DFT results

Task: estimate the PET-MAD-S 1.6 (machine-learned potential) result for cubic Laves phase Al2Y (-1% biaxial strain in the (001) plane).
Answer: lowest zone-center optical phonon frequency (negative if imaginary) 144.7 cm⁻¹

Task: estimate the SevenNet-0 (machine-learned potential) result for ScAlO3 [Imma].
Answer: mean atomic volume 10 Å³/atom
In experiments on ScAlO3 (Pnma), the volume is 9.30 Å³/atom (diffraction).

Task: estimate the GGA-PBEsol result for tetragonal NbHfC2 [P4/mmm].
Answer: length of lattice vector a 3.201 angstrom, c-axis lattice parameter 4.516 angstrom, density 10.60 g cm⁻³, nearest-neighbor distance averaged over all atoms 2.258 angstrom, min. Hf–1NN distance 2.258 angstrom and distance from hafnium to the furthest atom in its first coordination sphere 2.263 angstrom

Task: estimate the GGA-PBE result for AgW [Pm-3m].
Answer: density 14.59 g cm⁻³, nearest-neighbor distance averaged over all atoms 2.784 angstrom, length of lattice vector a 3.214 angstrom and ⟨d⟩ from the Ag site to its 8 NNs 2.784 angstrom